We ran DFT (PBEsol) on Hf2Ni8As3P (Amm2) and found that its mean atomic volume is 13 Å³ per atom.
When Sn₂Cu₂La (No. 129) is calculated with PET-MAD-S 1.6 (machine-learned potential), the mean atomic volume is 21 Å³ per atom. In experiments on it, the volume is 20.94 Å³/atom (diffraction).
We ran PET-OMAD-S (machine-learned potential) on titanium(IV) oxide (TiO₂) (No. 62) and found that its mean atomic volume is 16 Å³ per atom. In experiments on TiO2 (P42/mnm), the volume is 10.38 Å³/atom (diffraction).
When Bi₇SbTe₁₂ (No. 160) is calculated with DFT-LDA, the mean atomic volume is 33 Å³ per atom.